First-principles data

Within Boltzmann equation in r²SCAN, Sc3AlO6 (R-3) is found to have a share of the lattice thermal conductivity that is tunnelling between modes at 300 K by the Boltzmann equation in r2SCAN of 4.49 %, a ratio of the best direction's lattice thermal conductivity to the worst's at 300 K by the Boltzmann equation in r2SCAN of 1.13, a lattice thermal conductivity in its worst direction at 300 K by the Boltzmann equation in r2SCAN of 16.11 W/(m K), a mean width of the phonons, as a share of their frequency, at 300 K by the Boltzmann equation in r2SCAN of 1.11 % and a mean lattice thermal conductivity in r2SCAN at 300 K of 17.5 W/(m K). BaGa2Se4 (Cccm) was studied in Boltzmann equation in r²SCAN, where its share of the lattice thermal conductivity that is tunnelling between modes at 300 K by the Boltzmann equation in r2SCAN equals 4.09 %, its ratio of the lattice thermal conductivity in r2SCAN at 300 K in the best direction to that in the worst equals 2.96, its lattice thermal conductivity in r2SCAN at 300 K in the worst direction equals 1.37 W/(m K), its mean width of the phonons, as a share of their frequency, in r2SCAN at 300 K equals 1.6 % and its mean lattice thermal conductivity at 300 K by the Boltzmann equation in r2SCAN equals 2.34 W/(m K). Within Boltzmann equation in r²SCAN, ordered Mg0.25Zn0.75Te (I-42m) is found to have a share of the lattice thermal conductivity that is tunnelling between modes at 300 K by the Boltzmann equation in r2SCAN of 0.86 %, a ratio of the best direction's lattice thermal conductivity to the worst's at 300 K by the Boltzmann equation in r2SCAN of 1.06, a lattice thermal conductivity in r2SCAN at 300 K in the worst direction of 12.0 W/(m K), a mean width of the phonons, as a share of their frequency, at 300 K by the Boltzmann equation in r2SCAN of 0.99 % and a mean lattice thermal conductivity at 300 K by the Boltzmann equation in r2SCAN of 12.45 W/(m K). monoclinic ZnAs2 was studied in Boltzmann equation in r²SCAN+rVV10, where its share of the lattice thermal conductivity that is tunnelling between modes at 300 K by the Boltzmann equation in r2SCAN equals 1.69 %, its ratio of the best direction's lattice thermal conductivity to the worst's at 300 K by the Boltzmann equation in r2SCAN equals 1.38, its lattice thermal conductivity in its worst direction at 300 K by the Boltzmann equation in r2SCAN equals 9.33 W/(m K), its mean width of the phonons, as a share of their frequency, at 300 K by the Boltzmann equation in r2SCAN equals 1.06 % and its mean lattice thermal conductivity at 300 K by the Boltzmann equation in r2SCAN equals 10.73 W/(m K). Within Boltzmann equation in r²SCAN+rVV10, monoclinic GaTe (C2/m) is found to have a share of the lattice thermal conductivity that is tunnelling between modes at 300 K by the Boltzmann equation in r2SCAN of 0.89 %, a ratio of the best direction's lattice thermal conductivity to the worst's at 300 K by the Boltzmann equation in r2SCAN of 8.83, a lattice thermal conductivity in its worst direction at 300 K by the Boltzmann equation in r2SCAN of 1.16 W/(m K), a mean width of the phonons, as a share of their frequency, at 300 K by the Boltzmann equation in r2SCAN of 0.82 % and a mean lattice thermal conductivity in r2SCAN with dispersion forces at 300 K of 5.38 W/(m K). When it is measured, the thermal conductivity is 8 W/(m K) (single crystal, 300 K, laser flash). Cu2CdGeTeS3 (Cm) was studied in Boltzmann equation in r²SCAN, where its share of the lattice thermal conductivity that is tunnelling between modes at 300 K by the Boltzmann equation in r2SCAN equals 2.66 %, its ratio of the best direction's lattice thermal conductivity to the worst's at 300 K by the Boltzmann equation in r2SCAN equals 1.17, its lattice thermal conductivity in its worst direction at 300 K by the Boltzmann equation in r2SCAN equals 3.19 W/(m K), its mean width of the phonons, as a share of their frequency, in r2SCAN at 300 K equals 2.8 % and its mean lattice thermal conductivity at 300 K by the Boltzmann equation in r2SCAN equals 3.52 W/(m K). La3ScO6 (R-3) was studied in Boltzmann equation in r²SCAN, where its share of the lattice thermal conductivity that is tunnelling between modes at 300 K by the Boltzmann equation in r2SCAN equals 7.84 %, its ratio of the best direction's lattice thermal conductivity to the worst's at 300 K by the Boltzmann equation in r2SCAN equals 1.14, its lattice thermal conductivity in its worst direction at 300 K by the Boltzmann equation in r2SCAN equals 4.90 W/(m K), its mean width of the phonons, as a share of their frequency, at 300 K by the Boltzmann equation in r2SCAN equals 2.72 % and its mean lattice thermal conductivity in r2SCAN at 300 K equals 5.35 W/(m K). mullite-type Bi2Al4O9 was studied in Boltzmann equation in r²SCAN, where its share of the lattice thermal conductivity that is tunnelling between modes at 300 K by the Boltzmann equation in r2SCAN equals 5.66 %, its ratio of the best direction's lattice thermal conductivity to the worst's at 300 K by the Boltzmann equation in r2SCAN equals 1.23, its lattice thermal conductivity in its worst direction at 300 K by the Boltzmann equation in r2SCAN equals 7.72 W/(m K), its mean width of the phonons, as a share of their frequency, in r2SCAN at 300 K equals 1.2 % and its mean lattice thermal conductivity at 300 K by the Boltzmann equation in r2SCAN equals 8.77 W/(m K). HgIn4P4S (R3m) was studied in Boltzmann equation in r²SCAN, where its share of the lattice thermal conductivity that is tunnelling between modes at 300 K by the Boltzmann equation in r2SCAN equals 1.41 %, its ratio of the best direction's lattice thermal conductivity to the worst's at 300 K by the Boltzmann equation in r2SCAN equals 3.89, its lattice thermal conductivity in its worst direction at 300 K by the Boltzmann equation in r2SCAN equals 1.54 W/(m K), its mean width of the phonons, as a share of their frequency, at 300 K by the Boltzmann equation in r2SCAN equals 1.88 %, its mean lattice thermal conductivity at 300 K by the Boltzmann equation in r2SCAN equals 4.50 W/(m K) and its mean lattice thermal conductivity in r2SCAN at 300 K in grains of 20 nm equals 1.96 W/(m K). witherite (BaCO3) (Pnma) was studied in Boltzmann equation in r²SCAN, where its share of the lattice thermal conductivity that is tunnelling between modes at 300 K by the Boltzmann equation in r2SCAN equals 7.57 %, its ratio of the lattice thermal conductivity in r2SCAN at 300 K in the best direction to that in the worst equals 1.11, its lattice thermal conductivity in r2SCAN at 300 K in the worst direction equals 2.38 W/(m K), its mean width of the phonons, as a share of their frequency, in r2SCAN at 300 K equals 3.9 % and its mean lattice thermal conductivity at 300 K by the Boltzmann equation in r2SCAN equals 2.54 W/(m K). Measurements on it find a thermal conductivity of 2.3 W/(m K) (polycrystal, 99% dense, 308 K, steady state). CrSiSe3 (R-3) was studied in Boltzmann equation in r²SCAN+rVV10, where its share of the lattice thermal conductivity that is tunnelling between modes at 300 K by the Boltzmann equation in r2SCAN equals 1.00 % and its mean width of the phonons, as a share of their frequency, in r2SCAN with dispersion forces at 300 K equals 0.6 %. Within Boltzmann equation in r²SCAN, TlTiSbO6 (P312) is found to have a share of the lattice thermal conductivity that is tunnelling between modes at 300 K by the Boltzmann equation in r2SCAN of 4.08 %, a ratio of the best direction's lattice thermal conductivity to the worst's at 300 K by the Boltzmann equation in r2SCAN of 1.10, a lattice thermal conductivity in its worst direction at 300 K by the Boltzmann equation in r2SCAN of 6.04 W/(m K), a mean width of the phonons, as a share of their frequency, at 300 K by the Boltzmann equation in r2SCAN of 1.82 %, a mean lattice thermal conductivity at 300 K by the Boltzmann equation in r2SCAN of 6.46 W/(m K) and a mean lattice thermal conductivity in r2SCAN at 300 K in grains of 20 nm of 2.87 W/(m K).